DFT results

Formula & Symmetry & Case & Theory & Thermodynamic driving force for aqueous decomposition at pH 7 and a potential of 1.23 V [eV atom⁻¹] & Atomic fraction lost to dissolution or gas evolution at pH 7 and 1.23 V (excluding O and H) [%] & PBR based on oxygen-containing solid products (pH 7, 1.23 V) \\
\hline
TiSnO4 & #65 & pH: 7 & a Pourbaix diagram (r2SCAN, with tabulated energies of ions and oxides) & 0.02 & 0.00 & 1.0 \\